Crystal; Space group; System; Theory; Average volume per atom [Å3/atom]; lab value
GeO; Pmn21; -; r²SCAN+rVV10; 15; -
BaCaNiSbO6; F-43m; -; HSE12; 12; -
Co2HfSi2; I4/mmm; +1.5% biaxial strain in the (100) plane; CHGNet 0.3.0 (machine-learned potential); 13; -
CuHfN2; P3m1; -; SevenNet-0 (machine-learned potential); 12; -
PrScPt2Zn; F222; -; PET-OMat-S (machine-learned potential); 21; -
Zn; C2/m; -; PBEsol; 14; Zn (P63/mmc): volume 15.21 Å³/atom (diffraction)
W6PtGa; Pm-3; -; r²SCAN+SOC; 16; -
ThCr2Si2-type LaCo2P2; I4/mmm; at 4 GPa; r2SCAN; 15; -
PbSnSSe; P2/m; under biaxial strain of -0.8% in the (010) plane; r2SCAN; 27; -
WS2; R-3m; -; GFN1-xTB (tight binding); 16; WS2 (R3m): volume 17.74 Å³/atom (diffraction)
GaAl2B2Sb5; R3m; -; PET-MAD-S 1.6 (machine-learned potential); 25; -
CdZnSSe; R3m; -1.5% uniaxial strain parallel to [0001]; PBEsol; 23; -
Al5P2As2Bi; R3m; -; HSEsol; 23; -
Mg2Cu; P63/mmc; -; PBEsol; 17; Mg2Cu (Fddd): volume 18.22 Å³/atom (diffraction)
Mg2SnPbS2Se2; Cm; -1% uniaxial strain parallel to [001]; r2SCAN; 23; -
1T-HfS2; -; under biaxial strain of +0.5% in the (0001) plane; LDA; 21; -
BiTeBr; P21/m; -; HSE06+D3(BJ); 34; -
Ga2Te5; I4/m; -; LDA; 29; -
Mg3ZnO4; Cmmm; under 6 GPa; PBEsol; 9; -
SnN2; Pa-3; -; WC; 11; -
Co4GaAlSn2; Pmmm; -; r2SCAN; 13; -
Ga2AlInP4; Amm2; -; MACE-MPA-0 (machine-learned potential); 22; -
ThTeF2; Pmmn; -2.4% uniaxial strain parallel to [001]; r2SCAN; 19; -
AgIn5S4Se4; P-42m; -; BLYP; 31; -